Computed values

- WMoO6 [P4mm]: PBEsol0 calculated energy gap 1.86 eV
- gallium aluminum nitride Ga7AlN8 [No. 156]: GFN1-xTB (tight binding) volume 12.9 Å3/atom
- CdHg3Se2Te2 [No. 6], -2.4% biaxial strain in the (001) plane: DFT (PBEsol) volume 30.8 Å3/atom
- HfNbCN [P4/mmm]: DFT (r2SCAN) a 3.168 Å, cell length c 4.551 Å, ρ_calc 10.81 g/cm³, avg. NN distance r_NN 2.240 Å
- Ca4PNbS8 [C2/m]: DFT (PBE) volume 22.8 Å3/atom
- Hg2Cd4Se3Te3 [P3m1]: hybrid DFT (HSE06) calculated lowest direct band-gap energy E_dir 0.190 eV
- yttrium orthoaluminate (YAlO3) [No. 74]: HSE06@PBE calculated lowest direct band-gap energy E_dir 6.296 eV
- AlB3N4 [No. 44], at 2 GPa: PBE0@PBE calculated lowest direct band-gap energy E_dir 4.705 eV
- AlB5P6 [No. 38], at 2 GPa: DFT (PBEsol) average DOS within approximately ±0.4 eV of the Fermi level 0.084 states/eV per atom
- Ga2PAs [No. 31]: hybrid DFT (HSE06) calculated lowest direct band-gap energy E_dir 2.074 eV [measured: GaP0.5As0.5 (alloy, F-43m): smallest direct gap 2.04 eV (polycrystal, 1e+17 carriers per cm³, 300 K, electroreflectance)]
- magnesium zinc oxide MgZnO2 [No. 6], -0.75% biaxial strain in the (001) plane: DFT (PBE) calculated lowest direct band-gap energy E_dir 1.739 eV [measured: MgZnO2 (alloy, P63mc): band gap 4.5 eV (film)]
- PtSSe, two-dimensional structure, +4.8% biaxial strain in its plane: GFN1-xTB (tight binding) E(ε) − E(0) 38.83 meV per atom, average in-plane stress σ_2D (+ tensile, − compressive) 3.128 N/m
- Al3AsSb2 [No. 156]: DFT (PBEsol) (remark: doubtful: the gap is so narrow that the bands may be inverted) hole effective mass m_h* harmonically averaged over directions 0.235 m0
- diamond (carbon), +5.4% shear strain between [110] and [001]: PBEsol0 calculated energy gap 5.70 eV [measured: unstrained C (diamond, Fd-3m): band gap 5.4 eV (298 K)]
- TiCrO2Br2 [No. 25], on the lattice of TiCrO2Cl2: r²SCAN+rVV10 magnetic moment 0.67 μB/atom
- yttrium scandium gallium nitride YScGaN3 [No. 156], -1% biaxial strain in the (0001) plane: DFT (PBE) E(ε) − E(0) 3.256 meV per atom, mean biaxial stress (tension positive) -4.257 GPa
- sulvanite-type copper tantalum telluride: PBEsol0 calculated energy gap 2.51 eV
- Cd5SSe4 [No. 160], +2% biaxial strain in the (001) plane: rSCAN volume 28.8 Å3/atom
- lithium metathioborate (LiBS2) [No. 160], on the lattice of LiBSe2: MACE-MPA-0 (machine-learned potential) (remark: without LO-TO splitting) ω_max(Γ) 815 cm^-1
- MgCu2-type SrAl2: optB88-vdW (remark: doubtful) average DOS within approximately ±0.2 eV of the Fermi level 0.524 states/eV per atom
- AlB3P4 [Imm2]: DFT (LDA) volume 17.1 Å3/atom
- Fe [Fm-3m]: DFT (PBEsol) (remark: doubtful) average DOS within approximately ±0.2 eV of the Fermi level 1.599 states/eV per atom, Fermi-surface average of v_F 3.787 10⁵ m/s, modulus of rigidity (Hill average) 196.4 GPa, Young's modulus (Voigt–Reuss–Hill average) 488.3 GPa, C11 474.7 GPa, C12 237.7 GPa [measured: Fe (α, Im-3m): shear modulus 81.4 GPa; Fe (α, bcc, Im-3m): Young's modulus 207 GPa (298 K)]
- antifluorite magnesium stannide [No. 225], at 2 GPa: DFT (PBEsol) average DOS within approximately ±0.2 eV of the Fermi level 0.072 states/eV per atom
- NaPO3 [R-3c], +3% biaxial strain in the (0001) plane, other dimensions held: DFT (r2SCAN) mean biaxial stress (tension positive) 2.678 GPa